We ran PBEsol on HfSnO₄ (No. 30) and found that its electron effective mass is 0.42 m_0. We ran HSE06 on In₅Al₃Sb₈ (No. 38) and found that its calculated largest gap near E_F is 0.901 eV and its calculated HOMO-LUMO gap is 0.901 eV. When a nitrogen-on-carbon substitution (next to 2 Ta and 4 Ti) in Ti₂TaNbC₄ (No. 47) (1/16 substitution) is calculated with r²SCAN, the substitution energy is -1.54 eV. We ran rVV10 on an antimony-on-silicon substitution in Ag₂CuSiS₄ (No. 82) (1/4 substitution) (remark: doubtful: it includes the strain energy of another functional's geometry) and found that its substitution energy is 1.58 eV. We ran PBEsol on NaLiBeGeSe₄ (No. 82) and found that its theoretical density is 3.907 g/cc, its average nearest-neighbour interatomic distance is 2.379 Å, its unit cell dimension a is 6.275 Å, its cell length c is 9.229 Å, its average distance between Na and its 4 nearest neighbours is 2.833 Å and its average distance between Li and its 4 nearest neighbours is 2.642 Å. We ran PBEsol on a mercury-on-boron substitution in BaSb₂B₂O₇ (No. 155) (1/6 substitution) and found that its net spin magnetisation per cell is 1 Bohr magnetons and its highest spin magnetic moment among all atomic sites is 0.128 Bohr magnetons. When a neutral missing fluorine atom (site 3 of 3) in CuZnF₅ (No. 15) (supercell size: 28 atoms) is calculated with HLE16 (remark: not the ground state), the net spin magnetisation per cell is 7.002 Bohr magnetons and the highest spin magnetic moment among all atomic sites is 0.873 Bohr magnetons. We ran HSEsol on the (110) Y₃Ru₂Zn surface (No. 123) (7.2 Å thick) and found that its D(E) averaged from about 0.2 eV below to about 0.2 eV above E_F is 0.702 states/eV per atom. When a germanium-on-sulfur substitution in beta-GaS (1/16 substitution) is calculated with r2SCAN+D3(BJ), the unit cell dimension a is 3.633 Å, the cell length c is 15.04 Å, the average distance from the dopant site to its 3 nearest neighbors is 2.322 Å and the volume change per atom is -0.102 %. We ran BEEF-vdW on neutral aluminum on the iridium site in IrCuAl₆ (No. 123) (supercell size: 32 atoms) and found that its D(E) averaged from about 0.4 eV below to about 0.4 eV above E_F is 0.367 states/eV per atom. We ran PET-OMAD-S (machine-learned potential) on a bismuth-on-tin substitution in CdSn₂Te₃ (No. 139) (1/10 substitution) and found that its substitution energy is 0.26 eV. When La substituting for Yb in YbBr2 (Pbcn) (1 in 8) is calculated with SCAN (remark: doubtful: a missing or small moment may come from starting with too little spin, or none; 4f levels left out), the calculated largest gap near E_F is 4.789 eV and the calculated HOMO-LUMO gap is 0.000 eV. We ran PBEsol on a neutral Ga vacancy in PdCuGaO4 (Imma) (28-atom cell, from the pure elements) and found that its defect formation enthalpy ΔH_f is 5.76 eV. When HoCuS₂ (No. 62) is calculated with PBEsol (remark: not the ground state), the volume is 19.8 Å³ per atom. As measured, HoCuS2 (Pnma) has a volume of 20.76 Å³/atom (diffraction). When a vanadium-on-hafnium substitution in zircon-type HfSiO₄ (doped with 12.5% vanadium) is calculated with HSE06, the unit cell dimension a is 6.558 Å, the cell length c is 5.930 Å, the average distance from the dopant site to its 8 nearest neighbors is 2.103 Å and the volume change per atom is -1.498 %. When neutral chromium on the palladium site in CrPd₄Au₄ (No. 139) (supercell size: 27 atoms) is calculated with r²SCAN (remark: not the ground state), the D(E) averaged from about 0.4 eV below to about 0.4 eV above E_F is 0.666 states/eV per atom, the spin polarization near the Fermi level is 43.59 %, the net spin magnetisation per cell is 15.99 Bohr magnetons and the highest spin magnetic moment among all atomic sites is 3.712 Bohr magnetons. We ran PBEsol+DMFT on the (110) Ti₃FeIr₂ surface (No. 123) (4.1 Å thick) and found that its largest long-lived d-shell local moment in the paramagnetic state is 1.459 Bohr magnetons, its largest instantaneous d-shell magnetic moment is 2.188 Bohr magnetons and its mass enhancement factor is 1.907. When a (010) thin film of Cs₂HOCl (~9 Å thick, indexed on the ordered crystal's axes) is calculated with HSE06, the electron affinity (EA) is 0.98 eV. When Y₄ZnPdAu₂Al₈ (No. 8) is calculated with BEEF-vdW (remark: doubtful: it includes the strain energy of another functional's geometry), the ΔE_f is -0.60 eV per atom. When a neutral Mg vacancy in Mg2ZnGa9 (P4/mmm) (24-atom cell, from the pure elements) is calculated with PBEsol, the defect formation enthalpy ΔH_f is 0.65 eV. When a silicon-on-carbon substitution in TaMo₃CN₃ (No. 156) (1/4 substitution) is calculated with r²SCAN, the unit cell dimension a is 2.911 Å, the cell length c is 11.61 Å, the average distance from the dopant site to its 6 nearest neighbors is 2.352 Å and the volume change per atom is 3.152 %. When a neutral missing aluminum atom in Ba₂GaAl (No. 160) (supercell size: 28 atoms) is calculated with r²SCAN, the average nearest-neighbor outward relaxation at the defect site is 0.173 Å and the maximum host-atom displacement Δr_max is 0.235 Å. When an antimony-on-cadmium substitution in Na₆CdGe₂ (No. 12) (1/4 substitution) is calculated with SG4 (remark: doubtful: it includes the strain energy of another functional's geometry), the substitution energy is 0.08 eV. When a sheet of TaGaOCl4 (C2) (2 layers) is calculated with HISS+SOC, the calculated E_g^dir is 3.402 eV and the hole effective mass m_h* harmonically averaged over directions is 0.671 m_0. When a neutral missing selenium atom (6-fold site) in Sn₃Se₄ (No. 166) (supercell size: 28 atoms) is calculated with r2SCAN+rVV10, the average nearest-neighbor outward relaxation at the defect site is -0.104 Å and the maximum host-atom displacement Δr_max is 0.218 Å. We ran PBEsol on Al substituting for As in a sheet of SnAsTe3 (1 in 7) and found that its D(E) averaged from about 0.4 eV below to about 0.4 eV above E_F is 0.427 states/eV per atom. We ran SevenNet-0 (machine-learned potential) on a zinc-on-nickel substitution (10-fold site) in VNi₅In (No. 123) (1/20 substitution) and found that its substitution energy is -0.14 eV. When InSbS₃ (No. 12) is calculated with r2SCAN+D3(BJ), the electron effective mass is 0.46 m_0. When the (100) surface of Ca2MgPAs (Cmc21) (8.4 Å film) is calculated with r2SCAN+rVV10, the electron affinity (EA) is 2.91 eV. When the (100) surface of CaLa2ThN4 (I4/mmm) (7.7 Å film) is calculated with r²SCAN, the calculated E_g is 1.50 eV. We ran r²SCAN on neutral palladium on the manganese site in MnPd₂Ga (No. 139) (supercell size: 32 atoms) and found that its D(E) averaged from about 0.4 eV below to about 0.4 eV above E_F is 0.386 states/eV per atom, its spin polarization near the Fermi level is -19.35 %, its net spin magnetisation per cell is 31.04 Bohr magnetons and its highest spin magnetic moment among all atomic sites is 4.157 Bohr magnetons. When neutral nickel on the titanium site in TiPdNiGa (No. 216) (supercell size: 32 atoms, reference: pure elements) is calculated with r²SCAN, the defect formation enthalpy ΔH_f is 1.58 eV.